Calculated properties

| Crystal | Space group | Case | lab value | Theory | Calculated electronic band gap [eV] |
|---|---|---|---|---|---|
| rutile SnO2 | P4_2/mnm | - | band gap 3.8 eV (rutile, powder, UV-vis-NIR diffuse reflectance) | r2SCAN meta-GGA | 1.73 |
| tetragonal GeO2 | I4_1/amd | - | GeO2 (amorphous): optical gap 5.6 eV (absorption edge, fused glass) | DFT (PBEsol) | 2.36 |
| InGaS2 | - | sheet, two layers, turned 180°, S over a hollow | - | PBE+D3 | 1.47 |
| ordered In0.5Ga0.5Se | - | free-standing 2D crystal, double layer, interlayer rotation 180°, Se at the In top site | - | HSE06 hybrid DFT | 1.81 |
| indium telluride (InTe) | - | free-standing 2D crystal, bilayer, parallel stacking, Te above a hollow site | - | DFT-LDA | 0.99 |
| Si3H | - | free-standing 2D crystal, bilayer, one layer rotated by 180°, H directly above H | - | GLLB-SC | 1.51 |
| tetragonal cesium tin cadmium iodide (Cs2SnCdI6) | P4/m | - | - | DFT (PBE) | 0.72 |
| tetragonal ThGeTe | I4/mmm | - | - | HSE06 hybrid DFT | 0.00 |